compound, system, method, a [Å], density [g/cm^3], avg. NN distance r_NN [Å], shortest bond length from Ni to its first coordination sphere [Å], maximum first-shell Ni–neighbour separation r_max [Å], ΔV/V [%], lab value
Cu3Au-type PtNi3, pressure: 4 GPa, PBE, 3.633, 12.86, 2.569, 2.569, 2.569, -1.821, PtNi3 (Pm-3m) at ambient pressure: a = 3.646 Å (295 K)